ordered NbS1.5Te0.5 (Pmn21, No. 31) / r²SCAN / electronic density of states near the Fermi level (within about 0.4 eV) 0.619 states/eV per atom
Ga5As3Sb2 (Cm), neutral As vacancy (site 1 of 3), 30-atom cell, from the pure elements / PBE / formation enthalpy 2.88 eV
Be4CuCd (F-43m), neutral Cu vacancy, 24-atom cell / PBE (remark: doubtful) / electronic density of states near the Fermi level (within about 0.4 eV) 0.151 states/eV per atom
stishovite (SiO2) (P42/mnm), (110) surface, 14.8 Å film / PBEsol / ionization potential (IP) 7.90 eV [measured: SiO2 (amorphous): ionisation energy 9.4 eV]
Ti2Cl3Br3, Sn substituting for Ti in a sheet, 1 in 8 / RPBE (remark: doubtful) / vacuum work function 5.05 eV
ordered Mg0.625Hg0.375 (P63/mcm, No. 193), Hg_{Mg} (q = 0) (5-fold site), periodic cell with 32 atoms / r²SCAN / electronic density of states near the Fermi level (within about 0.4 eV) 0.282 states/eV per atom
SiP, neutral Si-on-P antisite (site 1 of 3) in a sheet, 36-atom cell, P-rich / MACE-MPA-0 (machine-learned potential) / formation enthalpy 1.46 eV
CrMnO4 (P21/m, No. 11), N_{O} (next to 2 Cr and 1 Mn), 12.5% N-doped / WC / total spin moment m_s of the cell 9 μ_B / largest on-site spin moment 2.683 μ_B
PdNiGaAs (Pmn21, No. 31), (010) surface plane, 11.3 Å thin film / r²SCAN+rVV10 / surface energy per unit area 1.61 J/m2
Li2HfMoO6 (R3) / PBE / computed maximum gap around the Fermi energy 2.507 eV / computed HOMO-LUMO energy gap ΔE_HL 2.507 eV
PtNiSi2 (Pmn21, No. 31), (100) surface plane, 5.3 Å thin film / r²SCAN / vacuum work function 4.76 eV
ordered Ge0.5Si0.5O2 (P21, No. 4) / PBE / unit-cell edge length a 5.077 angstrom / b-axis length 5.115 angstrom / unit cell dimension c 7.147 angstrom / theoretical density 2.948 g/cc / nearest-neighbor distance averaged over all atoms 1.673 angstrom / conventional unit cell angle β 90.28 deg
InSb, (110) surface plane, 4.7 Å thin film / HSE06 / electron affinity (EA) 3.53 eV [measured: electron affinity 4.59 eV (single crystal, (110) face, photoelectric threshold minus gap)]
LiAg, (110) film, about 13 Å thick, with Hf for the outermost Li / r²SCAN / electronic density of states near the Fermi level (within about 0.2 eV) 0.504 states/eV per atom
ordered Mg0.4Zn0.6S (R3m, No. 160) / PBEsol / enthalpy of formation -1.05 eV per atom
ordered In0.5Al0.5N (P3m1, No. 156), (11-20) surface plane, 8.3 Å thin film / PBE / surface energy per unit area 1.29 J/m2
In2SbI, Se substituting for I in a sheet, 11.1% Se / PBEsol (remark: doubtful) / vacuum work function 4.67 eV
marcasite FeTe2 (Pnnm, No. 58), V_{Fe} (q = 0), periodic cell with 24 atoms / r²SCAN / electronic density of states near the Fermi level (within about 0.4 eV) 0.369 states/eV per atom
1T-TaS2 (P-3m1, No. 164) / PBE+D3(BJ) / unit-cell edge length a 3.327 angstrom / unit cell dimension c 5.786 angstrom / theoretical density 7.335 g/cc / nearest-neighbor distance averaged over all atoms 2.466 angstrom / mean interlayer distance 5.786 angstrom [measured: a = 3.365, c = 5.897 Å (1T, subcell of a superstructure), density 7.1 g/cm³ (1s, pycnometry)]
Bi3AsSe6 (Cm), sheet, 1 layer / MACE-MPA-0+D3(BJ) (machine-learned potential) / enthalpy of formation -0.30 eV per atom
Li2AlGaI8 (I-42m) / rev-vdW-DF2 (remark: doubtful: the cell and its end members may not have kept one structure) / mixing enthalpy with respect to P-4m2 LiGaI4 and P-4m2 LiAlI4 -4.085 meV per atom
pyrite-type ZnSe2, (110) surface plane, 4.4 Å thin film / HSE06@PBE / electron affinity (EA) 3.91 eV
B2 NiMn / r²SCAN / electronic density of states near the Fermi level (within about 0.4 eV) 0.527 states/eV per atom / electron spin polarization in an energy window around E_F -41.29 % / largest on-site spin moment 3.684 μ_B
RbTlBi2O4 (C2, No. 5) / PBEsol / computed band gap 1.84 eV
CoNiAl2 (P4/mmm, No. 123) / RPBE / electronic density of states near the Fermi level (within about 0.4 eV) 0.550 states/eV per atom
GeSnO4 (C2) / PBEsol / volume per atom 20.0 Å³ per atom
Sc2InAlN4 (P2/m), Mn substituting for Sc (site 1 of 2), under -0.5% of biaxial strain in the (001) plane (on the ordered crystal's own axes), 1 in 8 / HSE06 (remark: doubtful) / computed maximum gap around the Fermi energy 1.481 eV
PdZnAl4 (R-3m, No. 166) / PET-MAD-S 1.6 (machine-learned potential) / C44 51.44 GPa / VRH Poisson's ratio 0.271 / longitudinal wave velocity of the polycrystalline aggregate 6.048 km/s / polycrystalline transverse sound velocity 3.391 km/s / Debye characteristic temperature from elastic data 434.6 K
alpha-Ga2O3, V_{Ga} (q = 0), Ga-rich environment, 40 atoms per supercell / PBEsol (remark: doubtful: it includes the strain energy of another functional's geometry) / formation enthalpy 9.96 eV
half-Heusler TiPtSn (F-43m) / PBE / computed maximum gap around the Fermi energy 0.784 eV / computed HOMO-LUMO energy gap ΔE_HL 0.784 eV
r-BN / r²SCAN / computed band gap 4.66 eV [measured: optical gap 5.95 eV (3-layer polytype, 8 K, micro-photoluminescence)]
YSi2 (P6/mmm) / PBEsol / electronic density of states near the Fermi level (within about 0.4 eV) 0.536 states/eV per atom